Simulation summary

| compound | space group | system | method | remark | result | observed |
|---|---|---|---|---|---|---|
| Si2Y | P6/mmm | In on the Y site (In_Y), sublattice concentration 1/8 | DFT (r2SCAN) | - | DOS within ~0.4 eV of E_F 0.492 states/eV per atom | - |
| OSc3 | R-3c | La on the Sc site (La_Sc), sublattice concentration 1/24 | DFT-PBEsol | - | ΔE_sub 0.82 eV | - |
| Ba3LaO12Ti4 | P4/mmm | Cs on the Ba site (Cs_Ba) (site 2 of 3), sublattice concentration 1/6 | HSE12 | doubtful: the cells may differ in a second way, such as a distortion that only some of them made, so their differences needn't come from the stated change | DOS within ~0.4 eV of E_F 0.114 states/eV per atom | - |
| HfPd4Se5Te5 | P3m1 | neutral Te vacancy (V_Te) (site 3 of 5), 45-atom supercell | rMGGAC | - | DOS within ~0.4 eV of E_F 0.368 states/eV per atom | - |
| Al2Ga3Sb3Se3 | Pmm2 | - | DFT (r2SCAN) | - | directionally averaged hole effective mass (harmonic mean) 0.244 m_0; E_mix (ref. Al5Sb3Se3 and Ga5Sb3Se3, both Pmm2) 21.97 meV/atom | - |
| ZrNiSi | Pnma | neutral Ni interstitial, 24-atom cell, from the pure elements | MS-B86bl | doubtful: it includes the strain energy of another functional's geometry | formation energy E_f 2.27 eV | - |
| In3Mg2Pd2(1 0 0) slab | C2/m | 9.1 Å thick film | DFT-PBEsol | - | surface energy σ 0.99 J m-2 | - |
| D03 AlCu3 | - | Zn on the Cu site (Zn_Cu) (next to 8 Cu), 8.33% Zn doping | optPBE-vdW | doubtful | DOS within ~0.4 eV of E_F 0.299 states/eV per atom | - |
| alpha-Cl2Pb(0 0 1) slab | - | 14.9 Å thick film | DFT (r2SCAN) | - | E_vac − E_CBM 4.09 eV | - |
| N9Nb8Re | Cm | intermediate defect pair | DFT (r2SCAN) | - | minimum Re–Re separation 4.529 angstrom | - |
| matlockite-type BaClF | - | - | DFT (r2SCAN) | - | a-axis lattice constant 4.400 angstrom; c lattice constant 7.228 angstrom; ρ 4.551 g cm⁻³; average nearest-neighbor distance 2.839 angstrom; shortest interatomic distance 2.649 angstrom | a = 4.394 Å, density = 4.51 g/cm³ (tetragonal, 291 K) |
| Al4ScY5 | P4/mmm | - | DFT (r2SCAN) | - | computed energy gap 0.00 eV | - |
| ordered In2BiSe0.25S0.75 | C222 | - | BEEF-vdW | doubtful: it includes the strain energy of another functional's geometry | E_mix (ref. In2BiSe and In2BiS, both I41/amd) 1.467 meV/atom | - |
| ordered Zr2CuAuAl0.5Ga1.5 | Cmm2 | - | r2SCAN+SOC | - | atomic volume 19.1 A^3/atom | - |
| Cu4LaPd8 | C2/m | - | r2SCAN+SOC | - | DOS within ~0.4 eV of E_F 0.672 states/eV per atom | - |
| C4Mo2SiTi | P3m1 | neutral Ti vacancy (V_Ti), 32-atom supercell | EV93 | - | DOS within ~0.4 eV of E_F 0.320 states/eV per atom | - |
| CHf2Mg | P63/mmc | Ag on the Mg site (Ag_Mg), sublattice concentration 1/8 | DFT (r2SCAN) | - | DOS within ~0.4 eV of E_F 0.593 states/eV per atom | - |
| Lu2O3 | R-3c | N substituting for O, 1 in 18 | hybrid DFT (HSE06) | - | computed largest E_g near the Fermi energy 2.471 eV; computed occupied-unoccupied gap 2.326 eV; M_tot per cell 1 μ_B; maximum atom-resolved spin moment 0.740 μ_B | undoped Lu2O3 (Ia-3): band gap = 5.5 eV |
| AlCuSc2 | P4/mmm | neutral Cu vacancy (V_Cu), 32-atom host supercell, chemical potentials taken from the elemental phases | hybrid DFT (HSE06) | doubtful: it includes the strain energy of another functional's geometry | formation energy E_f 1.25 eV | - |
| Pd4Cu5 | Immm | neutral Cu vacancy (next to 8 Cu and 4 Pd), 27-atom cell, Cu-rich | DFT-PBEsol | - | formation energy E_f 1.41 eV | - |
| Bi2HgSn | - | (11-20) film, t_film ≈ 9 Å, surface ∥ parent {110}_cubic, outermost Hg → Cd | HISS | - | computed energy gap 0.00 eV | - |
| Ba2MgBi2 | Cmc21 | - | HSEsol | - | effective mass of electrons 0.11 m_0 | - |
| F3Li2Rb(1 0 0) slab | I4/mmm | 3.8 Å thick film | DFT-PBEsol | - | surface energy σ 0.40 J m-2 | - |
| SrCa2Ga2 | I4/mmm | (100) surface, 14.5 Å film | HSEsol | - | DOS within ~0.2 eV of E_F 0.597 states/eV per atom | - |